DFT results

crystal & space group & observed & theory & result \\
\hline
orthorhombic OsB$_{2}$ & Pmmn & volume 9.14 Å³/atom (diffraction) & r2SCAN+rVV10 & volume 9 Å³ per atom \\
cubic Au$_{2}$ZrAl intermetallic & Fm$\bar{3}$m & - & r2SCAN+rVV10 & energy of formation -0.6 eV per atom \\